DFT results

Within vdW-DF-C09, tetragonal RbKSc2P2O [I4mm] (lattice parameters set to RbKSc2As2O values) is found to have a mean density of states in a window of roughly ±0.2 eV centred on E_F of 0.188 states/eV per atom.

Within PET-OMat-S (machine-learned potential), monoclinic PdCoNiAuIn6 [Pm] (under biaxial strain of +1.5% in the (001) plane) is found to have a V/N of 20.3 Å^3/atom.

MgCu2GeSe4 [I-4] was studied in SOGGA, where its calculated bandgap energy equals 0.27 eV.

Within hybrid DFT (HSE06), rhombohedral Ni2FeTaO6 [R3] is found to have a highest spin magnetic moment among all atomic sites of 4.110 μB.

monoclinic Mg2GaAl2 [P2/m] was studied in AM05 (remark: doubtful: it includes the strain energy of another functional's geometry), where its formation energy equals -0.01 eV atom⁻¹.

tetragonal FeGeAl [I4mm] was studied in DFT-LDA, where its formation energy equals -0.28 eV atom⁻¹.

ZrMnO4 [P21/c] was studied in WC, where its highest spin magnetic moment among all atomic sites equals 2.645 μB.

rhombohedral IrGa [R-3m] was studied in DFT (r2SCAN), where its formation energy equals -0.30 eV atom⁻¹. In experiments on IrGa (Pm-3m), the formation enthalpy is -86.6 kJ/mol (298 K, direct synthesis calorimetry).

Within MACE-MPA-0 (machine-learned potential), trigonal Fe3CoPdMn [P3m1] (pressure: 10 GPa) is found to have a V/N of 11.8 Å^3/atom.

Within hybrid DFT (HSE06), tetragonal CsNa2PO4 [I-42m] (lattice parameters set to CsNa2VO4 values) (remark: doubtful) is found to have a hole eff. mass (directional harmonic avg.) of 2.571 m_e.

Within DFT (PBEsol), monoclinic HfV2Te4 [C2/m] (remark: not the ground state) is found to have a formation energy of -0.43 eV atom⁻¹.

Within hybrid DFT (HSE06), orthorhombic Ti5Cu6Al [Immm] is found to have a V/N of 14.3 Å^3/atom.

Within OFR2, 36H-SiC [P3m1] is found to have a V/N of 10.4 Å^3/atom. Experimentally, SiC (P3m1) has a volume of 10.33 Å³/atom (diffraction).

Within DD-r2SCANH, orthorhombic Pb2MgSe3 [Immm] (under biaxial strain of +2% in the (001) plane) is found to have a calculated bandgap energy of 1.32 eV.

rhombohedral Zn4SSe2Te [R3m] was studied in DFT (PBEsol), where its V/N equals 22.9 Å^3/atom.

FeHf2Si2 [Immm] was studied in DFT (PBEsol), where its V/N equals 15.1 Å^3/atom.